Calculated properties

compound  space group  system  theory  remark  volume per atom [A^3/atom]  experiment
Rh$_{2}$RuAl$_{4}$ intermetallic  R3m  (0001) in-plane biaxial strain of +2%  HISS  -  14.7  -
Cr$_{2}$In$_{2}$C (chromium indium carbide)  P6$_{3}$/mmc  -  PET-OMat-S (machine-learned potential)  -  15.2  -
SrPtF$_{6}$ (strontium platinum fluoride)  Fm$\bar{3}$m  -  SevenNet-0 (machine-learned potential)  -  20.9  -
Ba3V2O8  R-3m  +1% biaxial strain in the (0001) plane  HSE06  -  16.1  unstrained Ba3V2O8 (R-3m): volume = 15.88 Å³/atom (diffraction)
Ba2AuP  R3m  -  LC-ωPBE+SOC  -  37.6  -
MoVSi$_{3}$C$_{5}$  P3m1  -  PBEsol  -  10.9  -
Ba$_{2}$PtFeZn$_{6}$ intermetallic  Fm$\bar{3}$m  4 GPa  PBEsol  -  20.7  -
ordered Mg$_{0.5}$Cd$_{0.5}$SnO$_{2}$  Pmm2  -  HSE06+D3  -  16.9  -
RhCo$_{3}$Ag$_{3}$Au intermetallic  P$\bar{4}$m2  -  PBEsol  -  14.0  -
NbVN$_{2}$ (niobium vanadium nitride)  Pmm2  +1% uniaxial strain parallel to [010]  r2SCAN  -  9.8  -
La$_{6}$C$_{2}$SnSb  Fm$\bar{3}$m  -  PBEsol  -  27.0  -
C38-type AlMnGe  -  -  LDA  -  14.0  volume = 15.15 Å³/atom (diffraction)
RaPb$_{2}$P$_{2}$ (radium lead phosphide)  P$\bar{3}$m1  -  PBEsol  -  31.0  -
Mn2N  Pnnm  +2% biaxial strain in the (001) plane  PET-OMat-S (machine-learned potential)  -  10.1  -
CsDyO$_{2}$ (cesium dysprosium oxide)  R$\bar{3}$m  -  PBEsol  -  18.1  -
Co$_{3}$NiGe$_{4}$ (cobalt nickel germanide)  C2/m  -  r2SCAN+rVV10  -  12.9  -
C$_{2}$H$_{9}$N$_{4}$Te$_{4}$P  Cc  2.5 GPa  r2SCAN+D3(BJ)  -  14.3  -
Tl$_{4}$MnSnF$_{12}$ (thallium manganese tin fluoride)  R$\bar{3}$m  4 GPa  SevenNet-0 (machine-learned potential)  -  16.0  -
Pt2CoPdNi4Si4  Amm2  +1% biaxial strain in the (001) plane  PBEsol  -  12.2  -
KMnF3  I4/mcm  +3% uniaxial strain along [001]  LDA  not the ground state  13.8  unstrained KMnF3 (Pm-3m): volume = 14.65 Å³/atom (293 K, diffraction)
BaMoWO6  P312  -  r2SCAN  -  15.5  -
Al$_{2}$GaN$_{2}$As  P3m1  -  PET-OMAD-S (machine-learned potential)  -  13.9  -
HfTiO4  P-421m  +0.8% biaxial strain in the (001) plane  MS2  -  11.5  -
Zr$_{3}$RuZn$_{2}$ intermetallic  I4/mmm  56% unlike-species pairs, I4/mmm ordering  r2SCAN  -  18.0  -
Ta$_{3}$MnIr$_{4}$ intermetallic  Cmmm  -  PBEsol  -  15.0  -
fcc Cu  -  -  r2SCAN  -  11.5  volume = 11.81 Å³/atom (diffraction)
Sn$_{3}$P$_{4}$ (tin phosphide)  P$\bar{4}$3m  -  PET-OMat-S (machine-learned potential)  -  25.8  -
BaSrY2O5  P-1  P-1 order with 0% unlike pairs  HSE06  -  16.6  -
CdAuF$_{5}$ (cadmium gold fluoride)  P$\bar{1}$  (001) in-plane biaxial strain of -2.25%  HSE06  -  17.1  -
B20 CrGe  P2$_{1}$3  +0.75% uniaxial strain parallel to [111]  r2SCAN  doubtful  13.9  -
BAl$_{2}$P$_{2}$As  P3m1  -  HSE06  -  18.2  -
laitakarite (Bi$_{4}$Se$_{3}$)  -  -  vdW-DF3-opt1  -  30.0  volume = 30.08 Å³/atom (diffraction)